Al$_{32}$Sb$_{16}$P$_{15}$N [#82] by r²SCAN => electronic dielectric permittivity ε$_{el}$ (r2SCAN meta-GGA) 9.19
Ag2SiTe2Se [Cmc21] by a search for surface states (r2SCAN+rVV10) => semilocal-DFT surface bandgap 0.66 eV
Zn3Ta2O8 [C2/c] by DD-r2SCANH with spin-orbit coupling => calculated E$_{gap}$ 6.51 eV; vs experiment: band gap 4.5 eV (powder, UV-Vis diffuse reflectance)
BaTi(PO4)2 [C2/m] by r²SCAN => elongation of the equilibrium crystal shape 1.05, particle flatness (Wulff model) 1.39, Wulff area fraction of the main facet family 57 %, average surface energy of the equilibrium crystal shape 0.68 J/m², formation energy E$_f$ of 5 nm NPs -2.894 eV atom⁻¹, ECS sphericity 0.85
W$_3$Si$_4$ [#139] by LDA => calculated E$_{gap}$ 0.00 eV
KFeMo$_2$O$_8$ [#164] by r2SCAN+U => bulk modulus 41 GPa
Fe11Ti5O24 [P1] by r²SCAN => ρ 5.02 g/cm^3, decomposition energy (negative if stable) 26 meV atom⁻¹, atomization energy per atom 5.80 eV atom⁻¹
Li$_2$Pd$_2$H [#123] by r²SCAN => E$_{form}$ -0.39 eV atom⁻¹
YTiGe [#139] by vdW-DF-cx => V/N 20.4 Å³/atom; vs experiment: volume 20.85 Å³/atom (diffraction)
CdBe$_4$Te$_5$ [#82] by r2SCAN+rVV10 => V/N 24.4 Å³/atom
SrPdIn [#62] by PBEsol => magnetic moment 0.00 μ_B/atom
Ta$_2$Nb$_5$Ir [#139] by r²SCAN => ρ 12.18 g/cm^3, decomposition energy (negative if stable) 21 meV atom⁻¹, atomization energy per atom 7.14 eV atom⁻¹, Fermi-level density of states 0.64 per eV per atom
NaMoO$_3$ [#14] by r2SCAN+U => ρ 4.88 g/cm^3, decomposition energy (negative if stable) 59 meV atom⁻¹, Fermi-level density of states 0.10 per eV per atom
Hf$_8$C$_4$N$_3$ (20$\bar{1}$) [#12] by r²SCAN => specific surface energy 1.89 J/m²
ZrRhGe [Pnma], (201) surface by r²SCAN => work function φ 3.99 eV
PbCuAsS$_3$ [#31] by HSE06 => calculated smallest direct gap 1.70 eV, calculated fundamental gap including spin–orbit effects 1.25 eV; vs experiment: band gap 1.31 eV (orthorhombic)
BaZn$_2$O$_3$ [#36] by HSEsol => calculated smallest direct gap 3.55 eV, ρ 6.02 g/cm^3, decomposition energy (negative if stable) 9 meV atom⁻¹
LiGeSbSe$_3$ [#156] by HSE06 => calculated smallest direct gap 0.97 eV, calculated fundamental gap including spin–orbit effects 0.82 eV
BiSbTe$_2$S [#160] by HSE06 => calculated E$_{gap}$ 0.54 eV
Pb$_3$GeI$_8$ [#166] by r2SCAN+rVV10 => bulk modulus 15 GPa
Ni2InSbO6 [R3], temperature: 300 by r2SCAN+rVV10 (remark: without scattering by spins) => r2SCAN-BTE phonon thermal conductivity at 300 K, maximised over all directions 14.18 W/mK, mean κ$_{lat}$ at 300 K with no phonon–isotope scattering (r2SCAN phonon BTE) 14.27 W/mK, BTE-calculated LTC along the a axis at 300 K using r2SCAN 14.18 W/mK, κ$_{lat}$,b (300 K, BTE, r2SCAN) 14.18 W/mK, κ$_L$ along c at 300 K (r2SCAN-BTE) 14.17 W/mK
InAsTe$_3$ [#160] by HSE06 => calculated E$_{gap}$ 0.99 eV
TaCoGe [#62] by r²SCAN => bulk modulus 233 GPa
YNi2Al3 [P6/mmm] by r²SCAN => E$_{form}$ -0.66 eV atom⁻¹